{"formula": "WP", "sg": "F-43m", "xc": "PBE", "volume [Å³/atom]": 20, "observed": "WP (Pnma): volume 14.39 Å³/atom (diffraction)"}
{"formula": "ordered CsSn2Cl2.5Br2.5", "sg": "Cm, No. 8", "case": "-2.4% strain applied along the [100] axis", "xc": "PET-OMAD-S (machine-learned potential)", "volume [Å³/atom]": 31}